{"compound": "SbTe3", "space_group": "P4/mmm", "method": "r2SCAN+rVV10", "magnetic moment per atom [Bohr magnetons per atom]": 0.00}
{"compound": "SiS", "space_group": "Cmc21", "method": "r2SCAN+D4", "magnetic moment per atom [Bohr magnetons per atom]": 0.00}
{"compound": "Rb3Ag2F6", "space_group": "C2/c", "method": "r2SCAN", "remark": "the magnetic order is undecided", "magnetic moment per atom [Bohr magnetons per atom]": 0.09}
{"compound": "Y4Pt3Si", "space_group": "Pmm2", "method": "r2SCAN", "magnetic moment per atom [Bohr magnetons per atom]": 0.00}
{"compound": "barium digermanate (BaGe2O5)", "space_group": "P2_1/c", "method": "r2SCANh", "magnetic moment per atom [Bohr magnetons per atom]": 0.00}
{"compound": "Ca2Pd2Bi", "space_group": "Immm", "method": "r2SCAN", "magnetic moment per atom [Bohr magnetons per atom]": 0.00}
{"compound": "Sc2Pd5Ag", "space_group": "Pbam", "method": "r2SCAN", "magnetic moment per atom [Bohr magnetons per atom]": 0.00}
{"compound": "GdPd2Si", "space_group": "Pnma", "method": "r2SCAN", "remark": "the magnetic order is undecided", "magnetic moment per atom [Bohr magnetons per atom]": 1.81}
{"compound": "Zr5SiSb3", "space_group": "P6_3/mcm", "method": "r2SCAN", "magnetic moment per atom [Bohr magnetons per atom]": 0.00}
{"compound": "BiCo2O6", "space_group": "P4_2/mnm", "method": "r2SCAN", "magnetic moment per atom [Bohr magnetons per atom]": 0.31}
{"compound": "thortveitite-type scandium digermanate", "method": "r2SCAN+rVV10", "magnetic moment per atom [Bohr magnetons per atom]": 0.00}
{"compound": "NaAsTeO6", "space_group": "P-31c", "method": "r2SCAN", "magnetic moment per atom [Bohr magnetons per atom]": 0.00}
{"compound": "TlZn3GaO6", "space_group": "R3m", "method": "r2SCAN", "magnetic moment per atom [Bohr magnetons per atom]": 0.00}
{"compound": "RuNbO4", "space_group": "Cmmm", "method": "r2SCAN", "remark": "the magnetic order is undecided", "magnetic moment per atom [Bohr magnetons per atom]": 0.20}
{"compound": "CuScS2", "space_group": "P3m1", "method": "r2SCANh", "magnetic moment per atom [Bohr magnetons per atom]": 0.00}
{"compound": "Mn2FeAl4", "space_group": "C2/m", "method": "r2SCAN", "magnetic moment per atom [Bohr magnetons per atom]": 0.00}
{"compound": "Ca5CuSi3", "space_group": "P6_3/mcm", "method": "r2SCAN", "magnetic moment per atom [Bohr magnetons per atom]": 0.00}
{"compound": "Cu3Ga3SiSe8", "space_group": "P-4", "method": "HSE06", "magnetic moment per atom [Bohr magnetons per atom]": 0.00}
{"compound": "Sr2Au5Zn5", "space_group": "Pmmm", "method": "r2SCAN", "magnetic moment per atom [Bohr magnetons per atom]": 0.00}
{"compound": "Y3O", "space_group": "R-3c", "method": "r2SCAN+rVV10", "magnetic moment per atom [Bohr magnetons per atom]": 0.00}
{"compound": "Mg2Co3O8", "space_group": "P-1", "method": "r2SCAN+U", "magnetic moment per atom [Bohr magnetons per atom]": 0.00}
{"compound": "MgZrN2", "space_group": "R-3m", "method": "r2SCAN", "magnetic moment per atom [Bohr magnetons per atom]": 0.00}
{"compound": "Sr6YAl(BO3)6", "space_group": "R-3", "method": "r2SCANh", "magnetic moment per atom [Bohr magnetons per atom]": 0.00}
{"compound": "LaNbSi", "space_group": "P4/nmm", "method": "rev-vdW-DF2", "magnetic moment per atom [Bohr magnetons per atom]": 0.00}
{"compound": "Pd6Ag3Ge", "space_group": "P2_1/m", "method": "r2SCAN", "magnetic moment per atom [Bohr magnetons per atom]": 0.00}
{"compound": "Pd4Ag3", "space_group": "R-3m", "method": "revTPSS", "magnetic moment per atom [Bohr magnetons per atom]": 0.00}
{"compound": "Bi2GeO5", "space_group": "Cmc2_1", "method": "r2SCAN", "magnetic moment per atom [Bohr magnetons per atom]": 0.00}
{"compound": "1:2 ordered perovskite barium cobalt niobate", "method": "r2SCAN", "remark": "the magnetic order is undecided", "magnetic moment per atom [Bohr magnetons per atom]": 0.00, "lab value": "saturation moment per atom = 0.1 μB (powder, in a saturating field, 0.5 K, SQUID magnetometry)"}
{"compound": "BeZnSi2P4", "space_group": "I-42m", "method": "HSE06", "magnetic moment per atom [Bohr magnetons per atom]": 0.00}
{"compound": "alpha-lithamide", "method": "r2SCAN+D4", "magnetic moment per atom [Bohr magnetons per atom]": 0.00}
{"compound": "BaCdSe2", "space_group": "Pnma", "method": "r2SCAN+rVV10", "magnetic moment per atom [Bohr magnetons per atom]": 0.00}
{"compound": "Ta2Ga5", "space_group": "P4/mbm", "method": "r2SCAN", "magnetic moment per atom [Bohr magnetons per atom]": 0.00}